compound & space group & case & method & remark & calculated VBM–CBM gap [eV] & lab value \\
\hline
O3SbTl & P-31c & start: r²SCAN & GW (G₀W₀@r²SCAN) & - & 4.2 & - \\
RbS2Sb & C2/c & - & r²SCAN+rVV10 & - & 1.9 & - \\
PaUCo2 & C2 & - & DFT-r2SCAN & - & 0.0 & - \\
Ba2NiO5Ti & P4/mmm & start: r²SCAN & GW (G₀W₀@r²SCAN) & - & 2.0 & - \\
CuMgPd2 & I4/mmm & - & DFT-r2SCAN & - & 0.0 & - \\
AlPS4 & P222 & - & DFT-HSE06 & - & 3.6 & - \\
Ba3P4 & Fdd2 & - & DFT-HSE06 & - & 1.1 & - \\
CdPb3 & Pm-3m & - & DFT-PBEsol & - & 0.0 & - \\
AlNa3P2 & Ibam & - & HSE06+D3 & - & 2.3 & - \\
Na5CaGeSb & P-6m2 & - & DFT-r2SCAN & - & 0.3 & - \\
ISSc & Pmmn & - & DFT-HSE06 & - & 2.7 & - \\
FHfLuO3 & P-1 & - & DFT-r2SCAN & - & 5.0 & - \\
Ba2O6SbTa & R3 & - & DFT-HSE06 & - & 3.5 & - \\
F2MgO5PTa & Cmce & - & DFT-HSE06 & - & 5.4 & - \\
O6SnSrTe & P312 & - & DFT-HSE06 & - & 4.7 & - \\
AgLiMgS2 & P3m1 & - & evGW0 & - & 3.0 & - \\
CuNdOTe & P4/nmm & - & DFT-PBE & 4f levels left out & 1.4 & band gap 2.26 eV (293 K, optical absorption edge) \\
F4RbSc & P4/mmm & - & DFT-HSE06 & - & 8.3 & - \\
BiCsO3Sr & P6_3mc & - & DD-r²SCANH with spin-orbit coupling & - & 5.6 & - \\
NaAgCrO4 & Pnma & - & DFT-HSE06 & - & 3.2 & - \\
AsBiGeO6 & P1 & - & DFT-HSE06 & - & 5.2 & - \\
BrClPd & P2_1/c & - & DFT-HSE06 & - & 2.4 & - \\
Sc2Se4Sn & Pnma & - & DFT-HSE06 & - & 1.5 & - \\
AgCs2SbTe4 & I-42m & - & DFT-HSE06 & - & 0.9 & - \\
BiBrSe3Sn2 & Cm & - & r²SCAN+rVV10 & - & 0.6 & - \\
Cl6CsInTi & F-43m & - & DFT-HSE06 & - & 2.0 & - \\
IPTh & Pmmn & - & DFT-HSE06 & - & 1.6 & - \\
AgC4N3 & R-3c & - & DD-r²SCANH with spin-orbit coupling & - & 5.1 & - \\
BeLiP & P6_3/mmc & - & DFT-HSE06 & - & 2.2 & - \\
AuTeTl & P6_3/mmc & - & r²SCAN+rVV10 & - & 0.0 & - \\
AgCdLuSe3 & Imm2 & - & DFT-HSE06 & - & 1.3 & - \\
Na3H(CN2) & P6_3/mmc & - & DFT-HSE06 & - & 4.1 & - \\